Computed values

crystal  symmetry  case  functional  remark  result  experiment
YSc4AlN6  Pmmm, orthorhombic  Sn atom occupying a Sc lattice site (site 2 of 2), 1 in 8  AM05  -  calculated maximum gap around the Fermi energy 0.388 eV; calculated electronic gap between occupied and empty levels 0.000 eV  -
FrHO  Cmc21  -  RS-DDH  -  calculated maximum gap around the Fermi energy 5.782 eV; calculated electronic gap between occupied and empty levels 5.782 eV  -
B4P2AsSb  P-4m2, tetragonal  neutral P vacancy, 32-atom cell  HSE06  doubtful: the cell, or its vacuum, may be too small for this result  calculated maximum gap around the Fermi energy 1.268 eV  -
MgLa2GeO6  R-3  Zr substituting for La, 1 in 6  HSEsol  -  calculated maximum gap around the Fermi energy 4.923 eV; calculated electronic gap between occupied and empty levels 0.255 eV; total magnetic moment per cell 1 μB; largest local spin magnetic moment μ_spin 0.651 μB  -
LiMgFeO3  C2, monoclinic  Sn atom occupying a Fe lattice site, 1 in 8  r²SCANh  -  calculated maximum gap around the Fermi energy 2.006 eV; total magnetic moment per cell 4 μB; largest local spin magnetic moment μ_spin 4.109 μB  -
CdZn5SSe5  Cm  neutral Zn vacancy (site 2 of 5), 36-atom cell  DD-r²SCANH  -  calculated maximum gap around the Fermi energy 2.132 eV  -
NaAgF2  P63/mmc, hexagonal  -  evGW0@PBEsol  -  calculated maximum gap around the Fermi energy 4.277 eV; calculated electronic gap between occupied and empty levels 4.277 eV  -
HfPt2SSe5  P3m1  P substituting for Se (site 5 of 5), 1 in 20  r2SCAN  -  calculated maximum gap around the Fermi energy 0.343 eV; calculated electronic gap between occupied and empty levels 0.000 eV  -
MgZnCo4S8  F-43m  -  GW (G0W0@r²SCAN)  -  calculated maximum gap around the Fermi energy 1.775 eV; calculated electronic gap between occupied and empty levels 1.775 eV  -
Si7Ge4Sn3  Cm  -  HSE06  -  calculated maximum gap around the Fermi energy 0.801 eV; calculated electronic gap between occupied and empty levels 0.801 eV  -
Sc2PbZrO6  Pmn21, orthorhombic  neutral Pb vacancy, 40-atom cell  HSE06  -  calculated maximum gap around the Fermi energy 2.889 eV; calculated electronic gap between occupied and empty levels 1.529 eV  -
InGa2N3  Pmn21, orthorhombic  Sn atom occupying an In lattice site, 1 in 4  HSE06  -  calculated maximum gap around the Fermi energy 1.346 eV; calculated electronic gap between occupied and empty levels 0.000 eV  -
potassium hexabromotellurate  P21/c, monoclinic  I atom occupying a Br lattice site (site 2 of 3), 1 in 24  TM  -  calculated maximum gap around the Fermi energy 2.420 eV; calculated electronic gap between occupied and empty levels 2.420 eV  undoped K2TeBr6 (P21/c): optical gap 2.17 eV (optical)
Rb2NiS2  Immm, orthorhombic  -  BLYP  -  calculated maximum gap around the Fermi energy 0.583 eV; calculated electronic gap between occupied and empty levels 0.583 eV  -
ordered WS0.25Te1.75  P1, triclinic  Mo atom occupying a W lattice site (site 1 of 4), 1 in 8  HSE06  -  calculated maximum gap around the Fermi energy 0.994 eV; calculated electronic gap between occupied and empty levels 0.994 eV  -
ordered W0.5Mo0.5S2  Cm, monoclinic  Se atom occupying a S lattice site (site 1 of 4), 1 in 24  r²SCAN+D3(BJ)-ATM  -  calculated maximum gap around the Fermi energy 1.071 eV; calculated electronic gap between occupied and empty levels 1.071 eV  undoped W0.5Mo0.5S2 (alloy, P63/mmc): band gap 1.4 eV (photoluminescence at ambient conditions)